With HSEsol, we obtain for Al₃PAs₂ [P3m1, trigonal] (on the lattice of Ga3PAs2) a calculated band gap of 2.0 eV.
With LDA, we obtain for SnPb3S4 [Pm] an atomic volume of 25 Å³/atom.
With optB86b-vdW, we obtain for Al₅Ta₃ [Pmmm, orthorhombic] (remark: doubtful: it includes the strain energy of another functional's geometry) a heat of formation of -0.2 eV per atom.
Calculations on WMoNa₄O₈ [F-43m, cubic] (+2.4% uniaxial strain along [110]) with PBEsol yield a strain energy of 1.554 meV atom⁻¹ and an applied uniaxial stress (σ > 0 for tension) of 1.695 GPa.
Calculations on CdZn2S3 [P3m1] (+1.2% biaxial strain in the (0001) plane) with GW (G0W0 from PBEsol) yield a calculated direct gap Eg,dir of 2.177 eV.
Calculations on ZrHfGe₂O₈ [I-4m2, tetragonal] (-1.5% biaxial strain in the (001) plane) with PBE0@PBE yield a calculated direct gap Eg,dir of 7.029 eV.
Calculations on Mg₃S₂Se [Cm, monoclinic] with SCAN (remark: doubtful: it includes the strain energy of another functional's geometry) yield a heat of formation of -1.6 eV per atom.
With optB88-vdW, we obtain for Ti3AlGe2 [P63/mmc] a near-Fermi-level density of states (DOS, window half-width ≈ 0.4 eV) of 0.586 states/eV per atom.
With PET-OMat-S (machine-learned potential), we obtain for PbPTe3 [P21/c] (remark: without LO-TO splitting) a maximum zone-center phonon frequency (no LO-TO splitting) of 369 cm-1.
Calculations on Co₁₂WNbTa₂ [I4/mmm, tetragonal] (+0.8% biaxial strain in the (001) plane) with PET-OMAD-S (machine-learned potential) yield an atomic volume of 12 Å³/atom.
Calculations on SrTiO3 [R3m] with LDA (VWN) yield an electron band mass of 0.60 mₑ. Experimentally, SrTiO3 (Pm-3m) has an electron mass of 1.8 mₑ (roughly, a density-of-states mass, at light doping, below 9 K, from the electronic specific heat, on Nb-doped single crystals).
With PBEsol, we obtain for TiGe [Fm-3m, cubic] a near-Fermi-level density of states (DOS, window half-width ≈ 0.2 eV) of 0.304 states/eV per atom and an average electron speed at the Fermi level of 3.657 10⁵ m/s.
With PBEsol, we obtain for ruthenium diselenide (RuSe₂) [Pnnm, orthorhombic] (on the lattice of FeSe2) a Debye temperature (elastic) of 437.6 K.
With SevenNet-l3i5 (machine-learned potential), we obtain for Co₇Ru [Amm2, orthorhombic] (-1% uniaxial strain along [010]) an atomic volume of 11 Å³/atom.
With PET-OMat-S (machine-learned potential), we obtain for HfZrO₄ [P-4m2, tetragonal] (+2% biaxial strain in the (001) plane, other dimensions held) a strain energy of 15.68 meV atom⁻¹ and a direction-averaged in-plane stress σip (positive for tension) of 10.49 GPa.
With PBE+U, we obtain for FeSiO3 [C2/c] a calculated band gap on the k-point mesh, which may exceed the true gap (0 if below 0.1 eV) of 2.85 eV.
With PBE, we obtain for PdCoSi₂ [P2₁, monoclinic] (-4.5% biaxial strain in the (001) plane, other dimensions held) a near-Fermi-level density of states (DOS, window half-width ≈ 0.2 eV) of 0.367 states/eV per atom.
Calculations on molybdenum diselenide (MoSe₂) [P2₁/m, monoclinic] with r2SCAN+D3(BJ) yield an average nearest-neighbor distance at the 3-coordinate Se site of 2.561 Å.
Calculations on PbCaTi2O6 [R3m] with MACE-MPA-0 (machine-learned potential) yield a heat of formation of -2.8 eV per atom.
Calculations on B2 CoAl [Pm-3m] with r2SCAN yield a near-Fermi-level density of states (DOS, window half-width ≈ 0.2 eV) of 0.354 states/eV per atom and an average electron speed at the Fermi level of 3.294 10⁵ m/s.
With PBE+D3(BJ), we obtain for B1 zinc(II) oxide (+1.5% biaxial strain in the (001) plane) an atomic volume of 10 Å³/atom. In experiments on unstrained ZnO (P63mc), the volume is 11.90 Å³/atom (293 K, diffraction).
Calculations on a sheet of Sn2PtS2Se4 (+1.6% biaxial strain in its plane) with PBEsol yield a valence band maximum below the vacuum level of 5.8 eV.
With rev-vdW-DF2, we obtain for SnSb2Te4 [R-3m] (-2.4% uniaxial strain along [11-20]) an atomic volume of 32 Å³/atom. Experiment gives unstrained SnSb2Te4 (R-3m) a volume of 31.94 Å³/atom (diffraction).
Calculations on ThGa2 [I41/amd] (+0.8% biaxial strain in the (001) plane) with MACE-MPA-0 (machine-learned potential) (remark: without LO-TO splitting) yield a maximum zone-center phonon frequency (no LO-TO splitting) of 255 cm-1.
Calculations on Sn₂Ge₂TeO [P4mm, tetragonal] with PBE yield a near-Fermi-level density of states (DOS, window half-width ≈ 0.2 eV) of 0.558 states/eV per atom.
Calculations on GeV₂C₂Sn [P3m1, trigonal] with rev-vdW-DF2 yield an atomic volume of 16 Å³/atom.
With r2SCAN, we obtain for MoW₂Se₉ [Cmmm, orthorhombic] a near-Fermi-level density of states (DOS, window half-width ≈ 0.4 eV) of 0.731 states/eV per atom.
Calculations on TiHfGe₂O₈ [I-4, tetragonal] with PBE yield an atomic volume of 10 Å³/atom.
With PBE+D3(BJ), we obtain for Mo₂Se₃Te [P3m1, trigonal] (-1.2% biaxial strain in the (0001) plane) a strain perpendicular to the (0001) plane of 0.512 %.
With revPBE, we obtain for hafnium mononitride (HfN) [F-43m, cubic] (remark: doubtful: it includes the strain energy of another functional's geometry) an energy relative to the P63/mmc phase of 204.8 meV atom⁻¹.
With r2SCAN, we obtain for a sheet of W2Mo2S5Se3 (+3.6% uniaxial strain in its plane, at right angles to a shortest lattice vector) an a of 3.210 Å, a lattice parameter b of 11.60 Å, an average nearest-neighbor distance ⟨dNN⟩ of 2.441 Å, a thickness d from the bottommost to the topmost atom of 3.273 Å, a min. Se–1NN distance of 2.522 Å and a longest Se bond length in the first coordination shell of 2.569 Å.
Calculations on Zr₂CaSrO₆ [P4/mmm, tetragonal] with r2SCAN yield a density ρ of 4.788 g/cm^3, an average nearest-neighbor distance ⟨dNN⟩ of 2.230 Å, an a of 4.130 Å, a unit cell dimension c of 8.258 Å and an average nearest-neighbor distance at the 6-coordinate Zr site of 2.065 Å.